First-principles data

At the PBEsol level, Au2Cd4Pd (No. 115) shows a formation energy of -0.1 eV/atom.
According to PBEsol, Be4IrAl (F-43m) has a formation energy of -0.6 eV/atom.
At the HSE06 level, AuLiSe (No. 63) shows a formation energy of -0.7 eV/atom.
As measured, Pt3Fe (Pm-3m) has a formation enthalpy of -82.78 kJ/mol (high-temperature direct synthesis calorimetry). According to PBEsol, L12 Pt3Fe (No. 221) (remark: not the ground state) has a formation energy of -0.2 eV/atom.
At the PBEsol level, Cu2Co8WTa (No. 115) (2/2 SL) shows a formation energy of 0.0 eV/atom.
At the SevenNet-l3i5 (machine-learned potential) level, HgCdOTe (No. 24) (1/1 SL) (remark: doubtful: it relaxed to a cell whose proportions differ from the given one's by over 8%) shows a formation energy of -0.4 eV/atom.
According to PBEsol, BiRu3Ti2Sb (No. 160) (1/1 SL) has a formation energy of -0.4 eV/atom.
Experiment gives V2B3 (Cmcm) a formation enthalpy of -82.5 kcal/mol, or -0.716 eV/atom (298 K). At the PBEsol level, V2B3 (Cmcm) shows a formation energy of -0.9 eV/atom.
According to r²SCAN, AgPN2 (No. 122) (remark: doubtful: two programs disagree under PBEsol) has a formation energy of -0.2 eV/atom.
According to OFR2, MgTaAu2 (P4/mmm) has a formation energy of -0.3 eV/atom.
At the HSE06 level, Ag2Mg3Sr (No. 191) (remark: doubtful: it includes the strain energy of another functional's geometry) shows a formation energy of -0.2 eV/atom.
Experiment gives Cr2N (P-31m) a formation enthalpy of -114.2 kJ/mol (hexagonal, 298 K). At the PBEsol level, beta-dichromium nitride shows a formation energy of -0.5 eV/atom.
According to MACE-MPA-0 (machine-learned potential), FeCrSiGe (No. 129) (1/1 SL) has a formation energy of 0.0 eV/atom.
According to HSE06, LaCaTeSe (No. 123) (1/1 SL) has a formation energy of -1.9 eV/atom.
At the r²SCAN level, SnGaCr2V2C2 (No. 164) (2/2 SL) (remark: doubtful) shows a formation energy of -0.2 eV/atom.
According to SevenNet-0 (machine-learned potential), LuLaCa4Ge2N2 (No. 123) (1/1 SL) has a formation energy of -0.9 eV/atom.
According to PBEsol, ReSSe (No. 216) has a formation energy of -0.5 eV/atom.
At the PBEsol level, Nb4P2BN (No. 187) (2/2 SL) shows a formation energy of -1.0 eV/atom.
At the LDA level, Cu3In (Pm-3m) (remark: doubtful: it includes the strain energy of another functional's geometry) shows a formation energy of 0.0 eV/atom.
According to HSE06, Rh2MoTa (No. 123) (1/1 SL) (remark: doubtful: it includes the strain energy of another functional's geometry) has a formation energy of -0.4 eV/atom.
According to LDA, CdTiAlGa (Pmmm) (1 + 1 superlattice) has a formation energy of -0.3 eV/atom.
According to PET-MAD-S 1.6 (machine-learned potential), La4GeSi3 (No. 25) has a formation energy of -0.8 eV/atom.
At the LDA level, AlTiW2Ta4 (No. 123) (2/2 SL) (remark: doubtful: it includes the strain energy of another functional's geometry) shows a formation energy of 0.0 eV/atom.
According to HSE06, Ru2CuAl2 (I4mm) (remark: doubtful: it includes the strain energy of another functional's geometry) has a formation energy of -0.4 eV/atom.